Benchmark for 6H-perovskite LiBa3Ir2O9

Volume: calculated: PBEsol 13.37 Å³/atom; r2SCAN 13.83 Å³/atom | lab: 13.80 Å³/atom (diffraction)